Calculated properties

cubic Cu3 P1 Se4 (P-43m) (-0.5% equibiaxial strain in (001)) was studied in LDA, where its calculated band gap equals 0.00 eV. In the lab, unstrained Cu3 P1 Se4 (Pmn21) shows a band gap of 1.4 eV (powder, 295 K, diffuse reflectance).

Within PBEsol, orthorhombic Al2 S3 (Imm2) is found to have a calculated band gap of 1.84 eV. Experimentally, Al2 S3 (wurtzite) has a band gap of 4.1 eV (298 K).

Within PBEsol, Pb3Se2Te (Imm2) (on the lattice of Hg3Se2Te) is found to have a calculated band gap of 0.34 eV.

hexagonal Au1 Zn1 (P-6m2) was studied in HSE12s, where its calculated band gap equals 0.00 eV. As measured, Au1 Zn1 (CsCl type, Pm-3m) has a band gap of 0 eV (a metal, no gap).

VAg (P4/nmm) (on the lattice of TiAg) was studied in LDA (remark: doubtful: the cell isn't fully relaxed), where its calculated band gap equals 0.00 eV.

calcite-type ZnCO3 was studied in r²SCAN, where its calculated band gap equals 4.34 eV.

Within DD-RSH-CAM+SOC, LaYO3 (P21/m) is found to have a calculated band gap of 5.67 eV.

Within HSE12s, tetragonal Ge1 O8 Zr3 (I-42m) (-2% equibiaxial strain in (110)) is found to have a calculated band gap of 5.84 eV.

Within AM05, tetragonal Ag1 Cu1 (P4/mmm) is found to have a calculated band gap of 0.00 eV.

rhombohedral S3 Sb4 Se1 Te2 (R3m) was studied in AK13, where its calculated band gap equals 0.36 eV.

TaAu2 (I4/mmm) was studied in PBEsol, where its calculated band gap equals 0.00 eV.

Within DSH, monoclinic Ba2 Li2 S5 Zr1 (C2/m) (+0.5% equibiaxial strain in (001)) is found to have a calculated band gap of 2.51 eV.